First-principles data

1. NiIr2La2 (space group Immm), +3% (001) biaxial strain: r2SCAN volume 21.7 Å³/atom
2. ZnAuLaMg (space group Imm2): BEEF-vdW volume 23.4 Å³/atom
3. LaRhP (space group I41md): BEEF-vdW volume 20.8 Å³/atom
4. Ga4Au2YCa (space group Amm2): r²SCAN+SOC volume 19.1 Å³/atom
5. NaBC (space group P63/mmc): r²SCAN+D3(BJ) volume 9.4 Å³/atom
6. MoSi2-type PdZr2 (space group I4/mmm): EAM (force field) volume 21.0 Å³/atom; vs measured: volume = 19.87 Å³/atom (diffraction)
7. ordered Sr0.25Ca0.75AuP (space group C2/m): HSE06 volume 21.4 Å³/atom
8. In6PAs3Sb2 (space group P-4m2): TM volume 29.7 Å³/atom
9. ordered Sc0.625Al0.375N (space group R-3m): r2SCAN volume 10.2 Å³/atom
10. ordered Mg0.5Cd0.25Zn0.25Te (space group P-4m2), under 3 GPa pressure: LDA volume 29.3 Å³/atom
11. Bi2SrBaO2Se3 (space group Cm): PBEsol volume 25.0 Å³/atom
12. BaS2 (space group I4/mmm): PET-MAD-S 1.6 (machine-learned potential) volume 28.4 Å³/atom; vs measured: BaS2 (C2/c): volume = 29.04 Å³/atom (diffraction)
13. Cu3ZnO4 (space group Pm-3m): r²SCAN+D3(BJ) volume 9.2 Å³/atom
14. Cd2Pd2MgBa (space group P-3m1): AM05 volume 23.6 Å³/atom
15. In3BN3P (space group P3m1), -2% (11-20) biaxial strain: HISS volume 14.0 Å³/atom
16. NaMgZnBO3Br2 (space group R3): SevenNet-l3i5 (machine-learned potential) volume 22.0 Å³/atom
17. KBiS2 (space group R3m): optB88-vdW volume 28.0 Å³/atom; vs measured: KBiS2 (R-3m): volume = 27.18 Å³/atom (293 K, diffraction)
18. Ta2W3Nb2 (space group R-3m): PBEsol volume 16.6 Å³/atom
19. Mn2SrSb2 (space group P-3m1), -1% (0001) biaxial strain: HSE06 (remark: not the ground state; doubtful: it relaxed to a cell whose proportions differ from the given one's by over 8%) volume 29.2 Å³/atom
20. Al2Ga3N3P2 (space group R3m): HSE06 volume 14.4 Å³/atom
21. AgIrCaBaN (space group Imma): r2SCAN volume 22.4 Å³/atom
22. MoP2 (space group Cmc21): PBEsol volume 14.4 Å³/atom
23. InSn2Au (space group I-4m2): PET-OMat-S (machine-learned potential) volume 24.8 Å³/atom
24. Al2SSe2 (space group Cm): TM volume 23.2 Å³/atom